* Heusler Co2MnSi in Fm-3m: PBE Debye temperature ΘD from the average sound velocity 568.5 K; vs observed: Debye temperature = 520 K (calorimetric, low-temperature specific heat)
* AlGaAsSb in R3m, #160: revPBE (remark: without LO-TO splitting) highest phonon wavenumber at q = 0 (without LO–TO splitting) 311 cm^-1